FeTiO3 [Cc] | r²SCAN+U shifted to the HSE06 gap | calculated onset above band gap: 0.09 eV | onset of direct absorption at 10 per μm: 2.40 eV | direct absorption at 589 nm: 0.00 per μm | efficiency of an ideal solar cell 0.5 μm thick by direct absorption: 15.2 %
YPt2Sn [P63/mmc] | r²SCAN | wavelength (dip in reflectance): 470 nm | reflectance (dip in reflectance): 32 %
NaBeN [Cmce] | r²SCAN with spin–orbit coupling | valence spin splitting: 0.00 meV | valence spin splitting coefficient α: 0.00 eV Å | conduction spin splitting: 0.00 meV | conduction spin splitting coefficient α: 0.00 eV Å
LiCePu2S4 [P2/m] | r²SCAN | field gradient Vzz (Li): 0.02 ×10²¹ V/m²
La4CuTe3 [Cmmm] | r²SCAN+rVV10 | energy of formation: -1.36 eV/atom
ScZn2 [P63/mmc] | r²SCAN | nearest neighbours (Zn–Zn): 2.54 Å | nearest neighbours (Sc–Zn): 3.00 Å
YIn2CrS6 [R3] | r²SCAN | bulk modulus: 84 GPa
Ag3Zn7Al2 [P2/m] | r²SCAN | plasma frequency: 6.06 eV | rms Fermi velocity: 9.92 ×10⁵ m/s | resistivity times mean free path: 14.2 ×10⁻¹⁶ Ω m² | lowest plasma frequency: 5.65 eV | highest plasma frequency: 6.31 eV | resistivity times mean free path along best axis: 12.8 ×10⁻¹⁶ Ω m²
Sc3Zr3MnAs2 [P-62m] | r²SCAN | electrons per atom (filled shells, Sc 3d): 1.9 | band centre from the Fermi level (filled shells, Sc 3d): -1.46 eV | electrons per atom (filled shells, Zr 4d): 3.2 | band centre from the Fermi level (filled shells, Zr 4d): -1.65 eV | electrons per atom (filled shells, Mn 3d): 5.7 | band centre from the Fermi level (filled shells, Mn 3d): -2.48 eV
Ca2Cu3Si [R-3m] | r²SCAN | interband ε2 (0.5 eV): 100 | interband ε2 (0.75 eV): 52 | interband ε2 (1 eV): 41 | interband ε2 (1.25 eV): 24 | interband ε2 (1.5 eV): 16 | interband ε2 (2 eV): 11
Ca3LaMg2 [Pmc21] | r²SCAN | states at the Fermi level: 1.12 per eV per atom
face-centered cubic strontium | r²SCAN | log moment slope with log volume: 0.10 | hydrostatic bulk modulus: 12.4 GPa; vs experiment: bulk modulus = 12.4 GPa (quoted experiment)
Te2O3F3 [R-3] | r²SCAN+rVV10 | mean Bader basin volume (Te): 15.0 Å³ | mean Bader basin volume (O): 15.1 Å³ | mean Bader basin volume (F): 14.4 Å³
RbZnScCl6 [P-31c] | r²SCAN+rVV10 | volume: 28.6 Å³/atom
La3Ni7Ag2 [R-3m] | r²SCAN | mean Bader charge (La): 1.28 e | mean Bader charge (Ni): -0.44 e | mean Bader charge (Ag): -0.39 e
C2S (Ca2SiO4) [C2/c] | HSE | calculated least direct gap: 6.00 eV | calculated band gap with spin-orbit coupling: 6.00 eV